compound, symmetry, case, functional, remark, result, lab value
Y₃In₂Al₂GaN₈, #8, "point defect Ti_Y (site 3 of 3), substituted fraction x = 1/6", DFT (PBEsol), -, unit-cell parameter a 20.89 Å; b 3.180 Å; unit-cell parameter c 5.585 Å; mean dopant–neighbour distance over the 6 closest atoms 2.167 Å; relative change in volume per atom -3.136 %, -
B2 CuPd, -, "point defect Mn_Cu, substituted fraction x = 1/16", DFT (PBEsol), -, unit-cell parameter a 2.967 Å; mean dopant–neighbour distance over the 8 closest atoms 2.578 Å; relative change in volume per atom 0.474 %, -
Na₃SbO₃, #217, -, DFT (PBEsol), -, unit-cell parameter a 9.507 Å, -
TiVS₂Se₂, -, atomically thin sheet, DFT (PBEsol), -, unit-cell parameter a 3.294 Å; b 5.714 Å; avg. NN distance rNN 2.401 Å; out-of-plane distance between the outermost atoms 3.214 Å; average distance between V and its 6 nearest neighbours 2.436 Å, -
YCuOS, #25, biaxially strained by +1.6% in the ordered crystal's own (001) plane, DFT (PBEsol), -, unit-cell parameter a 3.880 Å; b 4.301 Å; unit-cell parameter c 4.027 Å, -
PdSe, P42/m, "Cu substituting for Pd (site 3 of 3), 1 in 16", DFT (PBE), -, unit-cell parameter a 6.822 Å; unit-cell parameter c 7.027 Å; mean dopant–neighbour distance over the 4 closest atoms 2.460 Å; relative change in volume per atom -0.237 %, -
cinnabar CdTe, -, "point defect P_Te, substituted fraction x = 1/12", DFT (PBEsol), -, unit-cell parameter a 4.501 Å; unit-cell parameter c 10.04 Å; mean dopant–neighbour distance over the 4 closest atoms 2.506 Å; relative change in volume per atom -2.839 %, -
2H-ScCuO₂, -, -, DFT (PBE), -, unit-cell parameter a 3.244 Å; unit-cell parameter c 11.43 Å; crystal density 4.479 g/cc; avg. NN distance rNN 1.912 Å; shortest interatomic distance 1.839 Å, "a = 3.219, c = 11.404 Å (300 K, diffraction)"
Hf₂Ti₂NbN₅, #160, -, r2SCAN meta-GGA, -, unit-cell parameter a 3.117 Å; unit-cell parameter c 37.90 Å, -
CrTiN₂, #123, -, DFT (PBEsol), -, unit-cell parameter a 2.940 Å; unit-cell parameter c 4.132 Å; crystal density 5.944 g/cc; avg. NN distance rNN 2.066 Å; shortest interatomic distance 2.066 Å, -
Bi₄AsTe₄Cl, #12, -, PBE+D3(BJ), -, unit-cell parameter a 19.75 Å; b 4.298 Å; unit-cell parameter c 7.466 Å; crystal density 7.686 g/cc; avg. NN distance rNN 3.037 Å; lattice parameter β (conventional cell) 96.82 deg, -
ordered AlSe₀.₅S₀.₅, #160, "point defect Br_S (site 1 of 2), substituted fraction x = 1/8", PBE+D3(BJ), -, unit-cell parameter a 3.649 Å; unit-cell parameter c 48.13 Å; mean dopant–neighbour distance over the 3 closest atoms 2.684 Å; relative change in volume per atom 1.035 %, -
Ba2BiTaO6, R-3, "Si substituting for Bi, 1 in 4", DFT (PBE), -, unit-cell parameter a 6.119 Å; unit-cell parameter c 15.02 Å; mean dopant–neighbour distance over the 6 closest atoms 2.355 Å; relative change in volume per atom -0.081 %, -
ordered Sc₀.₄In₀.₂Ga₀.₄N, #160, -, r2SCAN meta-GGA, -, unit-cell parameter a 3.154 Å; unit-cell parameter c 37.91 Å, -
ordered Sc₀.₅Al₀.₅N, #160, -, DFT-LDA, -, unit-cell parameter a 3.222 Å; unit-cell parameter c 16.06 Å; crystal density 3.448 g/cc; avg. NN distance rNN 1.933 Å; shortest interatomic distance 1.882 Å, -
fluorite-type PtAl₂, -, "point defect Si_Al, substituted fraction x = 1/16", DFT (PBE), -, unit-cell parameter a 5.931 Å; mean dopant–neighbour distance over the 4 closest atoms 2.513 Å; relative change in volume per atom -0.665 %, -
Ru, Fm-3m, -, DFT (PBE), -, unit-cell parameter a 3.809 Å, -
Mn₃Al, #225, -, DFT (PBE), not the ground state, unit-cell parameter a 5.717 Å; crystal density 6.817 g/cc; avg. NN distance rNN 2.476 Å; shortest interatomic distance 2.476 Å, "Mn3Al (Fm-3m): a = 5.79 Å (film, 50 nm, X-ray diffraction)"
ordered Sc₀.₆In₀.₄N, #12, "point defect Zr_Sc (site 1 of 2), substituted fraction x = 1/9", DFT (PBE), -, unit-cell parameter a 10.76 Å; b 3.266 Å; unit-cell parameter c 7.978 Å; mean dopant–neighbour distance over the 6 closest atoms 2.255 Å; relative change in volume per atom 0.540 %, -
ordered CuIn₀.₅Ga₀.₅O₂, #51, -, r2SCAN meta-GGA, -, unit-cell parameter a 11.48 Å; b 3.129 Å; unit-cell parameter c 5.465 Å, -
CuInSSe, #156, "point defect Zr_In, substituted fraction x = 1/9", DFT (PBE), -, unit-cell parameter a 4.086 Å; unit-cell parameter c 6.595 Å; mean dopant–neighbour distance over the 4 closest atoms 2.496 Å; relative change in volume per atom 0.839 %, -
Ga₃Al₃As₅Sb, #156, -, DFT (PBE), -, unit-cell parameter a 4.125 Å; unit-cell parameter c 20.21 Å, -
CeTe₃, #63, -, PBE+D3(BJ), -, unit-cell parameter a 4.362 Å; b 25.03 Å; unit-cell parameter c 4.371 Å; crystal density 7.279 g/cc; avg. NN distance rNN 3.152 Å; mean spacing of neighbouring layers 12.51 Å, "b = 26.02 Å (single crystal, X-ray diffraction, on the paper's own axes)"
BP, -, atomically thin sheet, r2SCAN meta-GGA, -, unit-cell parameter a 3.201 Å; out-of-plane distance between the outermost atoms 0.000 Å, -